rVV10 predicts that MgZnPt6 [Fm-3m] (-2.4% biaxial strain in the (111) plane) has a cell volume per atom of 15.3 Å³ per atom.
rVV10 gives C34H24S2 [C2/c] a cell volume per atom of 9.8 Å³ per atom. Experimentally, it has a volume of 10.10 Å³/atom (93 K, diffraction).
PET-OMat-S (machine-learned potential) gives Cu6Hf2C [Fm-3m] a cell volume per atom of 13.4 Å³ per atom.
r2SCAN gives Ca2ZrTaO6 [Fm-3m] a cell volume per atom of 13.3 Å³ per atom.